DFT results

[r2SCAN meta-GGA] Rb3Pu4O13 (I4/mmm): E_form = -2.53 eV per atom
[HSE06 hybrid DFT] Ca2NI (R-3m): calculated minimum direct band gap = 3.45 eV
[r²SCAN+U+rVV10] MoI3Cl6 (R-3, #148): magnetic moment per atom = 0.00 μB per atom
[r²SCAN+rVV10] UBiTe (I4/mmm, #139): magnetic moment per atom = 0.00 μB per atom [measured: UBiTe (P4/nmm): saturation moment per atom = 0.7333 μB (single crystal, along c, 2 K, VSM magnetisation against field)]
[r²SCAN+rVV10] Fe2Cs4O3S2 (P-3m1, #164): magnetic moment per atom = 0.00 μB per atom
[DFT (PBE)] Ba(IO3)2 (Fdd2): density = 4.46 g/cc, energy above the lowest-energy combination of other phases = 20 meV per atom, E_coh = 3.61 eV per atom [measured: Ba(IO3)2 (C2/c): density = 5.23 g/cm³ (293 K)]
[r2SCAN meta-GGA] Ta2BaO6 (Amm2, #38): magnetic moment per atom = 0.00 μB per atom
[r²SCAN+rVV10, harmonic] CsFrTe (P-62m, #189): lowest zone-center optical phonon frequency from r2SCAN (imaginary modes shown as negative) = 28 cm-1, max. phonon frequency at q = 0 (r2SCAN, without NAC) = 94 cm-1, r2SCAN frequency of the softest cell-doubling mode (imaginary shown as negative) = 16 cm-1, most negative vibrational frequency with the r2SCAN meta-GGA (0 if all frequencies are real) = 0 cm-1, highest phonon frequency calculated with r2SCAN = 105 cm-1, mode-averaged phonon frequency ω_avg from the r2SCAN meta-GGA = 51 cm-1
[DFT (PBE)] ZrV2C2 (P21212): compression modulus = 216 GPa
[HSE06 hybrid DFT] WBaRa2O6 (I4/m, #87): calculated minimum direct band gap = 4.23 eV
[r²SCAN+U] 4H-MnBaO3: E_form = -2.53 eV per atom
[r²SCAN+rVV10 with independent particles and HSE06's gap, at long wavelengths] Cd2Ra3O3S2 (R3m, #160), gap: HSE06, wavelength: 589, thickness: 500: n(0) (IPA) = 2.11, independent-particle birefringence Δn in the long-wavelength limit = 0.112
[r²SCAN+rVV10] double perovskite BiKCs2F6: calculated E_gap = 5.39 eV
[r²SCAN+U] MoVLiO6 (Cm, #8): magnetic moment per atom = 0.00 μB per atom
[DFT (PBE)] Y4Sc2O9 (C2/m): magnetic moment per atom = 0.00 μB per atom
[HSE06 hybrid DFT] Rb2Ag2SnTe4 (Fmm2): cell volume per atom = 35.1 Å³ per atom